Calculated properties

Within DFT-PBE, V3CN2 (space group P-3m1) is found to have a lattice parameter along the a axis of 2.913 Å and a cell length c of 7.196 Å.
The Va_Ga× defect in a sheet of ordered In0.5Ga0.5Se (48-atom host supercell, chemical potentials taken from the elemental phases) was studied in DFT (LDA) (remark: doubtful: it includes the strain energy of another functional's geometry), where its defect formation energy equals 2.46 eV.
Within PET-OMAD-S (machine-learned potential), MgHg4S5 (space group R3m) is found to have a cell volume per atom of 24.7 Å3/atom.
Within PBE+D3(BJ), Ga substituting for Sn in 2H-SnS2 (space group P-3m1) (1 in 9) is found to have a calculated electronic gap between occupied and empty levels of 0.000 eV.
ordered Ti0.5Zr0.5O2 (space group #125) was studied in PBEsol0, where its calculated Eg equals 5.25 eV. Experiment gives Ti0.5Zr0.5O2 (alloy, Pbcn) a band gap of 3.65 eV (diffuse reflectance at room temperature).
Within PET-MAD-S 1.6 (machine-learned potential), a (1 0 0) slab of δ′-Ti2N (6.2 Å thick film) is found to have a γ_surf of 2.17 J m⁻².
Within AM05, the Ge_C× defect in Ge3C (space group #160) (28-atom supercell, Ge-rich conditions) (remark: doubtful: it includes the strain energy of another functional's geometry) is found to have a defect formation energy of 0.10 eV.
Within DFT-PBE, a (1 1 0) slab of rutile HfO2 (space group #136) (10.4 Å thick film) is found to have a calculated Eg of 2.74 eV. Experimentally, bulk HfO2 (phase not stated) has a band gap of 5.68 eV.